How well do first-principles methods describe C10H26Cl2MgN6O8 (P-1)?

### Volume
| source | value | notes |
|---|---|---|
| r2SCAN+rVV10 | 9.03 Å³/atom | calculated |
| lab | 10.10 Å³/atom | 293 K, diffraction |